Simulation summary

NbW3 (Fm-3m), (110) surface, 4.5 Å film by DFT-PBEsol -> work function φ 4.51 eV
FeSi₄P₄ (P1) by DFT-HSE06 -> volume 15.7 Å³ per atom
Ti₃WCo₂ (P4/mmm), neutral Ti vacancy (V_{Ti}) (14-fold site), supercell of 24 atoms by DFT-HSE06 -> N(E) within ~0.4 eV of EF 0.678 states/eV per atom
trigonal silver fulminate (AgNCO) (R-3) by DFT-r2SCAN -> lattice parameter along the a axis 15.57 Å, cell length c 5.674 Å; vs experiment: a = 15.39, c = 5.713 Å (diffraction)
cubic Mo₄GaSe₈, substitutional Zn impurity at the Ga site (Zn_{Ga}), 1 in every 4 substituted by AM05 (remark: doubtful: it includes the strain energy of another functional's geometry) -> energy of substitution 0.53 eV
SrMgH4 (Cmc21), Sc substituting for Sr, 1 in 8 by DFT-PBEsol -> lattice parameter along the a axis 3.862 Å, lattice parameter b 13.18 Å, cell length c 5.524 Å, ΔV/V (per-atom volumes) -2.781 %
CaRh₆As₄ (P-6m2), substitutional P impurity at the As site (P_{As}) (9-fold site), 1 in every 12 substituted by DFT-PBEsol -> N(E) within ~0.4 eV of EF 0.461 states/eV per atom
HgZn₂Cd₂STe₄ (C2) by PET-OMat-S+D3(BJ) (machine-learned potential) -> HgZn₄STe₄–HgCd₄STe₄ mixing energy (I-4 endmembers as reference) 1.402 meV/atom
NiHg4 (Im-3m), neutral Ni vacancy, 25-atom cell by DFT-PBEsol -> N(E) within ~0.4 eV of EF 0.373 states/eV per atom
CrPt5 (Cmmm), (010) surface, 17.5 Å film by HISS (remark: doubtful) -> work function φ 5.55 eV
TiTa₈ (I4/mmm) by SOGGA -> N(E) within ~0.2 eV of EF 1.523 states/eV per atom
SrZrPI (11-20) surface (R3m), 6.1 Å thick by PET-OMat-S (machine-learned potential) -> surface formation energy 0.49 J/m²
CrFeNi₆ (P4/mmm), substitutional Pt impurity at the Ni site (Pt_{Ni}) (next to 2 Cr, 2 Fe and 8 Ni), 1 in every 24 substituted by r2SCAN+rVV10 (remark: doubtful: it includes the strain energy of another functional's geometry) -> energy of substitution -0.47 eV
InAlPSb (Pmm2), neutral Sb-on-P antisite defect (Sb_{P}) (site 2 of 3), 24-atom supercell, referenced to the pure elements by DFT-HSE06 (remark: doubtful: it includes the strain energy of another functional's geometry) -> energy of formation 0.61 eV
Cs₂ZnSi (Cmcm) by DFT-HSE06 -> calculated bandgap energy 1.05 eV
L12 NbRu₃ (Pm-3m), substitutional Gd impurity at the Nb site (Gd_{Nb}), 1 in every 8 substituted by DFT-r2SCAN (remark: doubtful) -> energy of substitution 1.63 eV
Li₃TaNb₂Co₃Al₃ (Imm2) by DFT-PBEsol -> volume 12.8 Å³ per atom
Ba₈ZnGa₂ (P-1), neutral interstitial H atom (Hᵢ), supercell of 33 atoms by DFT-HSE06 -> N(E) within ~0.4 eV of EF 0.776 states/eV per atom
Ra₂AuO₃, (001) film, slab thickness of about 13 Å, indexed in the ordered cell, Ra atoms nearest the surface replaced with Ca by TM -> work function φ 2.81 eV
In3AlAs4 (R-3m), Sb substituting for In (site 2 of 2), 1 in 12 by DFT-r2SCAN -> energy of substitution 0.37 eV
KAgInCl₆ (100) surface (C2), 13.8 Å thick by DFT (LDA) -> N(E) within ~0.2 eV of EF 0.567 states/eV per atom
rock-salt TaC (Fm-3m) by DFT (LDA) -> N(E) within ~0.4 eV of EF 0.318 states/eV per atom
WMoGe₄ (010) surface (Cmmm), 12.3 Å thick by PET-OMAD-S (machine-learned potential) -> surface formation energy 1.63 J/m²
La3BiTe2 (C2/m) by HISS -> N(E) within ~0.4 eV of EF 0.442 states/eV per atom